DFT results

With DFT (LDA), we obtain for RuRbCsCl4Br2 (I-4m2, No. 119) a total magnetic moment per atom of 0.22 μB per atom. With DFT (PBEsol), we obtain for the (100) surface of Ni5In (Cmmm) (3.6 Å film) a total magnetic moment per atom of 0.42 μB per atom. With DFT (PBEsol), we obtain for the (1 0 0) surface of InPt2U2 (P4/mbm, No. 127) (3.8 Å slab) (remark: not the ground state) a total magnetic moment per atom of 1.09 μB per atom. With hybrid DFT (HSE06), we obtain for the (11-20) surface of TlCrOsO6 (P312) (10.2 Å film) a total magnetic moment per atom of 0.22 μB per atom. With DFT (PBEsol), we obtain for the (1 1 0) surface of Ni4Pt2Co3 (C2/m, No. 12) (9.7 Å slab) a total magnetic moment per atom of 1.01 μB per atom. With hybrid DFT (HSE06), we obtain for the (1 0 0) surface of Rh2MnSb (I4/mmm, No. 139) (4.1 Å slab) a total magnetic moment per atom of 1.27 μB per atom. With DFT (PBEsol), we obtain for the (100) surface of Fe4CoPdNi2 (I4mm) (5.4 Å film) a total magnetic moment per atom of 1.86 μB per atom. When BaRuO3 (Pm-3m) is measured, the saturation moment per atom is 0.16 μB (3C cubic perovskite). With optB88-vdW, we obtain for cubic perovskite barium ruthenate a total magnetic moment per atom of 0.28 μB per atom. With DFT (LDA), we obtain for Cu3AgCo3 (R3m, No. 160) a total magnetic moment per atom of 0.69 μB per atom. With PBEsol+SOC, we obtain for Co8Mo (I4/mmm, No. 139) (remark: doubtful) a total magnetic moment per atom of 0.99 μB per atom. With DFT (r2SCAN), we obtain for the (1 0 0) surface of copper(II) tantalate (CuTa2O6) (Imm2, No. 44) (8.5 Å slab) a total magnetic moment per atom of 0.11 μB per atom. With DFT (PBEsol), we obtain for ReMnK2F12 (R-3m, No. 166) a total magnetic moment per atom of 0.25 μB per atom.